crystal  space group  case  functional  remark  formation energy per atom [eV per atom]  measured
ordered LaAl0.5Ga0.5O3  R-3  -  HSE06  -  -3.17  -
Nb2N  P42/mnm  -  rSCAN  doubtful: it includes the strain energy of another functional's geometry  -0.99  Nb2N (phase not stated): formation enthalpy -59.9 kcal/mol (298 K)
TiS2  C2/m  -  PET-OMat-S (machine-learned potential)  doubtful: it includes the strain energy of another functional's geometry  -1.12  TiS2 (P-3m1): formation enthalpy -400.8 kJ/mol, or -1.385 eV/atom (298.15 K)
RhPbF6  R-3m  -  AM05  doubtful: it includes the strain energy of another functional's geometry  -1.84  -
CrCdF6  R-3  -  r²SCAN  -  -2.66  -
Ge2Bi2Te5  P1  P1 order with 56% unlike pairs  HSE06  -  -0.11  Ge2Bi2Te5 (P-3m1): formation enthalpy -210 kJ/mol (powder, 298 K, EMF of concentration cells)
In2Cd2AuIr  P4/mmm  -  r2SCAN+SOC  doubtful: it includes the strain energy of another functional's geometry  -0.16  -
RbICl6  R-3m  -  LAK  -  -0.86  -
RuCoP2  P21/m  -  vdW-DF2  doubtful: it includes the strain energy of another functional's geometry  -0.24  -
Sn4CuCo3  P3m1  -  LDA  doubtful: it includes the strain energy of another functional's geometry  0.40  -
RuRh2Al3  P4/mmm  -  r²SCAN  -  -1.06  -
Ti3Te4  R-3m  -  MACE-MPA-0 (machine-learned potential)  doubtful: it includes the strain energy of another functional's geometry  -0.48  -
Al3Ga4P2As5  R3m  -  r²SCAN  -  -0.55  -
HgMn6Se7  I-4m2  -  MS1  doubtful: it includes the strain energy of another functional's geometry  -0.62  -
SnPb3S4  Cmmm  -  LDA  doubtful: it includes the strain energy of another functional's geometry  -0.57  -
Ge6STe5  C2/m  -  PBEsol  -  -0.11  -